1. InTe in P63/mmc: LDA calculated lowest direct bandgap 0.213 eV; vs observed: InTe (P63/mmc): band gap 2.1 eV (film, 1 layer, scanning tunnelling spectroscopy)